Crystal  Symmetry  experimental value  Theory  Remark  Energy of formation [eV/atom]
palladium indium tin antimonide Pd6In2SnSb  Pmm2  -  OFR2  doubtful: it includes the strain energy of another functional's geometry  -0.41
ordered Cs0.5Rb0.5HCl2  I422  -  SCAN+rVV10  -  -1.49
Hg2Zn2S2TeSe  Cm  -  DFT-HSE06  -  -0.48
SnGeO3  R-3  -  DFT-PBEsol  doubtful: it includes the strain energy of another functional's geometry  -1.45
gold indium antimonide Au3InSb2  I4/mmm  -  DFT-PBEsol  -  -0.08
cesium silver fluoride Cs2AgF5  P4/mmm  -  DFT (LDA)  doubtful: it includes the strain energy of another functional's geometry  -2.13
intermetallic SrLa2  I4/mmm  -  AM05  -  0.05
magnesium copper antimonide MgCuSb  P63mc  -  PET-OMat-S (machine-learned potential)  -  -0.20
lanthanum gold zinc silicide La2AuZnSi2  P-6m2  -  DFT-PBEsol  -  -0.75
intermetallic ZrTi2Fe3  P4/mmm  -  OFR2  doubtful: it includes the strain energy of another functional's geometry  -0.31
Be3CuS4  P-43m  -  GAM  -  -0.30
Hf2ZrNi4As4  I-42m  -  r²SCAN+rVV10  -  -0.78
BiSbTe3  R3m  -  rev-vdW-DF2  -  -0.18
rubidium magnesium chromium hydride Rb2MgCrH6  P-3m1  -  DFT-HSE06  -  -0.23
InSn2Sb  I-42d  -  DFT-r2SCAN  -  -0.01
Ac2S2Te  P-3m1  -  DFT-PBEsol  -  -2.06
Hf5Se4  I4/m  -  DFT-r2SCAN  -  -1.06
FeSeO4  Pmn21  -  r²SCAN+rVV10  not the ground state; doubtful: it includes the strain energy of another functional's geometry  -0.94
ordered Hf0.5Zr0.5As0.5P0.5  P-3m1  -  DFT-HSE06  doubtful: it includes the strain energy of another functional's geometry  -1.44
ordered MoP1.5As0.5  Cm  -  r²SCAN+SOC  doubtful: it includes the strain energy of another functional's geometry  -0.49
WMo2SSe5  Cm  -  PET-OMAD-S+D3(BJ) (machine-learned potential)  -  -0.73
intermetallic Sc3CoIn2  P4/mmm  -  DFT-PBEsol  -  -0.47
scandium palladium arsenide ScPd4As2  P42/mnm  -  DFT-PBEsol  -  -0.64
rhodium tungsten oxide RhWO5  Pmma  -  DFT-HSE06  doubtful: it includes the strain energy of another functional's geometry  -1.35
MgIn8  I4/mmm  -  DFT-PBEsol  -  -0.02
intermetallic LaCu2  I41/amd  -  SG4  doubtful: it includes the strain energy of another functional's geometry  -0.13
intermetallic RuAl3  P42/mnm  -  r²SCAN-L  doubtful: it includes the strain energy of another functional's geometry  -0.49
Ag4TeO4S  P213  -  r²SCAN+D3(BJ)-ATM  -  -0.77
intermetallic Pd2AgCu3  P4/mmm  -  DFT-HSE06  doubtful: it includes the strain energy of another functional's geometry  -0.15
intermetallic RhCo8  I4/mmm  -  DFT-PBEsol  -  0.04
scandium zirconium nitride ScZr4N4  I4/m  -  r²SCAN+SOC  doubtful: it includes the strain energy of another functional's geometry  -1.80
intermetallic CoGa3  P42/mnm  formation enthalpy = -118 kJ/mol (give or take 0.023, by high-temperature direct synthesis calorimetry)  PET-OMat-S (machine-learned potential)  -  -0.26